Cu3N (space group Pm-3m) was studied in GGA-PBEsol, where its lowest Γ-point phonon frequency excluding acoustic modes (imaginary reported as negative) equals 92.31 1/cm.

Within GGA-PBEsol, Ag5Ba2S6Y (space group C2/m, no. 12) (+0.5% biaxial strain in the (010) plane) is found to have a theoretical energy gap of 1.08 eV.

Cd2MgSn (space group P4/mmm, no. 123) was studied in PET-OMAD-S (machine-learned potential), where its polycrystalline shear modulus in the Voigt-Reuss-Hill approximation equals 13.67 GPa, its Hill-averaged Young's modulus equals 37.86 GPa, its elastic modulus C11 equals 76.20 GPa, its elastic modulus C12 equals 40.73 GPa, its elastic modulus C13 equals 46.98 GPa and its elastic modulus C33 equals 70.86 GPa.

Co8Sn (space group I4/mmm, no. 139) was studied in AM05, where its density of states within about 0.2 eV of the Fermi energy equals 1.072 states/eV per atom, its spin polarisation of the electronic states near the Fermi level equals -59.06 % and its maximum local spin moment equals 1.491 Bohr magnetons.

Na2PRb (space group Pmmn, no. 59) was studied in r2SCAN0, where its theoretical energy gap equals 1.69 eV.

NiO (space group R-3m, no. 166) was studied in HSE06 hybrid DFT, where its ΔE_f equals -1.49 eV per atom. Experiment gives NiO (R-3m) a formation enthalpy of -239.7 kJ/mol (powder, 298 K, experimental value from Kubaschewski's thermochemical tables).

Mn4Ni4BiSb3 (space group P-43m) was studied in AM05 (remark: doubtful: it includes the strain energy of another functional's geometry), where its ΔE_f equals -0.10 eV per atom.

Se2Te2TiW (space group P3m1, no. 156) was studied in GGA-PBEsol, where its theoretical energy gap equals 0.00 eV.